Formula	Space group	Case	experimental value	Functional	Remark	Highest phonon wavenumber at q = 0 (without LO–TO splitting) [cm⁻¹]
Hf6NiGe2	P-62m	-	-	PET-OMat-S (machine-learned potential)	without LO-TO splitting	221
BaPb3O4	I4mm	uniaxially strained by +0.75% along [100]	-	PBEsol	without LO-TO splitting	444
rock-salt InP	Fm-3m	-2.25% uniaxial strain along [111]	unstrained InP (zinc blende, F-43m): highest zone-centre phonon 302 cm⁻¹ (confocal micro-Raman)	GFN1-xTB (tight binding)	without LO-TO splitting	242
Ca3In2Ga	Cmmm	-	-	HSE06	without LO-TO splitting	196
Hf2Au3	P4/nmm	lattice parameters set to Ti2Au3 values	-	r²SCAN	without LO-TO splitting	197
L21 VRu2Ga	-	-	-	SevenNet-l3i5 (machine-learned potential)	without LO-TO splitting	221
ScAuPtZn	F-43m	-	-	PBEsol	without LO-TO splitting	237
LiSrAs	P4/nmm	-	-	r²SCAN	without LO-TO splitting	391
Ba2MgAu	P4/mmm	-	-	PBEsol	without LO-TO splitting	145
Sb2ScAlO6	R3m	shear strain of +1.5% between the [1-100] and [0001] directions	-	r²SCAN	without LO-TO splitting	761
Ag2Ga2S3Te	C2	+1.5% biaxial strain in the (010) plane	-	r²SCAN	without LO-TO splitting	336
V2CGe	C2/m	-	-	SevenNet-0 (machine-learned potential)	doubtful; without LO-TO splitting	499